Computed values

Calculations on ZrHfN2 in P3m1 (at 12 GPa) with PBEsol yield a calculated band-gap energy of 0.0 eV.

With PBEsol, we obtain for NiPtRu2Si4 in Pm (remark: doubtful: it includes the strain energy of another functional's geometry) a formation enthalpy of -0.7 eV/atom.

With PBE, we obtain for NiAs-type molybdenum mononitride in P63/mmc (+2.25% uniaxial strain along [0001]) a DOS within ~0.2 eV of E_F of 0.518 states/eV per atom, a ⟨v_F⟩ of 6.629 10⁵ m/s and a σ (uniaxial, tension positive) of 14.63 GPa.

With PBE, we obtain for HgZn3S4 in P3m1 (+1.5% biaxial strain in the (0001) plane) a strain component in the direction normal to (0001) of -0.940 %.

With MACE-MPA-0 (machine-learned potential), we obtain for VTiSi4 in F222 (at 1.5 GPa) a V/N of 13 A^3/atom.

With PBEsol, we obtain for orthorhombic tridymite (SiO2) in C2221 a distance from oxygen to the furthest atom in its first coordination sphere of 1.621 Å.

Calculations on LaKTe2 in R-3m (-3% uniaxial strain along [1-100]) with PBEsol yield a V/N of 37 A^3/atom. As measured, unstrained LaKTe2 (R-3m) has a volume of 38.36 Å³/atom (diffraction).

With PBEsol, we obtain for zinc-blende ZnO (+3% biaxial strain in the (111) plane) a directional harmonic mean hole mass ⟨1/m_h*⟩⁻¹ of 0.321 mₑ, a strain energy E_s of 15.53 meV per atom and a direction-averaged in-plane stress σ_ip (positive for tension) of 7.081 GPa. Measurements on unstrained ZnO (P63mc) find a hole mass of 0.59 m_e (overall value).

Calculations on CaMg2PBi in P3m1 (+3.6% biaxial strain in the (11-20) plane) with WC yield a calculated minimum direct energy gap of 0.172 eV.

With PBE, we obtain for HfZrTiN3 in Imm2 (remark: doubtful: it includes the strain energy of another functional's geometry) a formation enthalpy of -1.8 eV/atom.

With PBE, we obtain for AlInP2 in P3m1 (+1% biaxial strain in the (0001) plane) an a-axis length of 4.082 Å, a lattice constant c of 13.25 Å, a theoretical density of 3.540 g/cm^3, a mean nearest-neighbor separation of 2.454 Å, a d_min(P–first shell) of 2.384 Å and a distance from phosphorus to the furthest atom in its first coordination sphere of 2.588 Å.

With PET-MAD-S 1.6 (machine-learned potential), we obtain for Al3Te4 in Fd-3m a V/N of 28 A^3/atom.

Calculations on Ca2TiSnO6 in Fm-3m with PBE0 yield a calculated band-gap energy of 5.7 eV.

Calculations on TaNb3CN3 in Pmm2 (-0.5% uniaxial strain along [001]) with rVV10 yield a calculated band-gap energy of 0.0 eV.

Calculations on Sn2CGe in P-4m2 with PBE yield a formation enthalpy of 0.6 eV/atom.

Calculations on CdSiAs2 (cadmium silicon arsenide) in P3m1 (at 2 GPa) with LDA yield an a-axis length of 3.964 Å, a lattice constant c of 6.748 Å, a theoretical density of 5.249 g/cm^3, a mean nearest-neighbor separation of 2.372 Å, a d_min(Cd–first shell) of 2.501 Å and a distance from cadmium to the furthest atom in its first coordination sphere of 2.577 Å. When CdSiAs2 (chalcopyrite, I-42d) at ambient pressure is measured, the density is 5.12 g/cm³ (X-ray density, X-ray diffraction).